Computed values

crystal	space group	case	experimental value	theory	remark	result
SnCd3SeTe3	Amm2	+4.5% shear strain between [100] and [010]	-	GGA-PBEsol	-	mean density of states in a window of roughly ±0.2 eV centred on E_F 0.125 states/eV per atom; elastic strain energy 2.013 meV atom⁻¹; shear stress τ 0.451 GPa
Sc2FeCo3	R-3m	-1.6% biaxial strain in the (0001) plane	-	r²SCAN	-	mean density of states in a window of roughly ±0.2 eV centred on E_F 0.734 states/eV per atom; spin polarization around the Fermi energy -54.69 %; largest on-site spin moment 2.582 Bohr magnetons
CoNiB2	Pmc21	-	-	DFT-LDA	-	mean density of states in a window of roughly ±0.2 eV centred on E_F 0.590 states/eV per atom
δ-TiH2	Fm-3m	+1% uniaxial strain along [110]	-	r²SCAN	-	mean density of states in a window of roughly ±0.2 eV centred on E_F 0.387 states/eV per atom; average band velocity magnitude at E_F 2.361 10⁵ m/s; elastic strain energy -3.063 meV atom⁻¹; axial stress under uniaxial loading (tensile positive) -1.985 GPa
WC-type ruthenium monoboride	-	at 4.5 GPa	-	HSE12s	-	mean density of states in a window of roughly ±0.2 eV centred on E_F 0.194 states/eV per atom; average band velocity magnitude at E_F 9.366 10⁵ m/s
hexagonal AlRuZr4C2	P-6m2, no. 187	at 4 GPa	-	vdW-DF2	-	mean density of states in a window of roughly ±0.2 eV centred on E_F 0.622 states/eV per atom
cubic titanium	Pm-3n, no. 223	-	-	GGA-PBEsol	-	mean density of states in a window of roughly ±0.2 eV centred on E_F 2.415 states/eV per atom; spin polarization around the Fermi energy -13.53 %; largest on-site spin moment 0.253 Bohr magnetons
hexagonal Al3NiPt2Hf3	P-62m, no. 189	-	-	optB88-vdW	-	mean density of states in a window of roughly ±0.2 eV centred on E_F 0.299 states/eV per atom
orthorhombic AlTi2	Cmcm, no. 63	-	-	HSE	-	mean density of states in a window of roughly ±0.2 eV centred on E_F 0.508 states/eV per atom
tetragonal AgMg2EuSi	I4mm, no. 107	-	-	GGA-PBEsol	-	mean density of states in a window of roughly ±0.2 eV centred on E_F 1.723 states/eV per atom; spin polarization around the Fermi energy 77.07 %; largest on-site spin moment 6.516 Bohr magnetons
tetragonal Hf2Ge	I4/mcm, no. 140	+1% uniaxial strain along [001]	-	HSE	doubtful	mean density of states in a window of roughly ±0.2 eV centred on E_F 0.358 states/eV per atom
cubic Cu4AuGd	F-43m, no. 216	-	-	PBEsol+U	-	mean density of states in a window of roughly ±0.2 eV centred on E_F 0.511 states/eV per atom; spin polarization around the Fermi energy -13.24 %
tetragonal USeAs	P4/nmm, no. 129	-	ordered moment 1.5 μB (ZrSiS type, for U)	AM05	-	mean density of states in a window of roughly ±0.2 eV centred on E_F 2.019 states/eV per atom; spin polarization around the Fermi energy 82.09 %; largest on-site spin moment 2.112 Bohr magnetons
hexagonal AgPd3AuNi	P-6m2, no. 187	-	-	LAK	-	mean density of states in a window of roughly ±0.2 eV centred on E_F 1.381 states/eV per atom; spin polarization around the Fermi energy -77.11 %; largest on-site spin moment 0.850 Bohr magnetons
monoclinic VW2Se6	C2/m, no. 12	-	-	rev-vdW-DF2	-	mean density of states in a window of roughly ±0.2 eV centred on E_F 0.461 states/eV per atom; spin polarization around the Fermi energy 46.57 %; largest on-site spin moment 0.645 Bohr magnetons
orthorhombic PtCuRuTa	Pmmm, no. 47	-	-	GGA-PBEsol	-	mean density of states in a window of roughly ±0.2 eV centred on E_F 0.204 states/eV per atom; average band velocity magnitude at E_F 4.962 10⁵ m/s
tetragonal BiPt6Sc	P4/mmm, no. 123	-	-	BEEF-vdW	-	mean density of states in a window of roughly ±0.2 eV centred on E_F 0.475 states/eV per atom
tetragonal Ga4Zn3Sr2Si	P-4m2, no. 115	-1.6% biaxial strain in the (001) plane	-	r²SCAN	doubtful	mean density of states in a window of roughly ±0.2 eV centred on E_F 0.340 states/eV per atom; elastic strain energy 3.510 meV atom⁻¹
Cu2Sb-type manganese aluminum germanide	-	-	ordered moment 1.4 μB (powder, for Mn, neutron diffraction)	r²SCAN	-	mean density of states in a window of roughly ±0.2 eV centred on E_F 0.341 states/eV per atom; spin polarization around the Fermi energy 33.92 %; largest on-site spin moment 2.278 Bohr magnetons
rhombohedral MoCo3Nb2	R-3m, no. 166	-	-	DFT-LDA	-	mean density of states in a window of roughly ±0.2 eV centred on E_F 1.201 states/eV per atom
CrNb4	C2/m	-	-	GAM	-	mean density of states in a window of roughly ±0.2 eV centred on E_F 1.263 states/eV per atom
TaV2C2	Immm	on the lattice of ZrV2C2	-	GGA-PBEsol	-	mean density of states in a window of roughly ±0.2 eV centred on E_F 0.464 states/eV per atom
orthorhombic WNb	Amm2, no. 38	+0.8% uniaxial strain along [001]	-	r²SCAN	-	mean density of states in a window of roughly ±0.2 eV centred on E_F 0.642 states/eV per atom; elastic strain energy 0.367 meV atom⁻¹; axial stress under uniaxial loading (tensile positive) 1.098 GPa
orthorhombic Al4PdCo2	Imm2, no. 44	-	-	OFR2	-	mean density of states in a window of roughly ±0.2 eV centred on E_F 0.505 states/eV per atom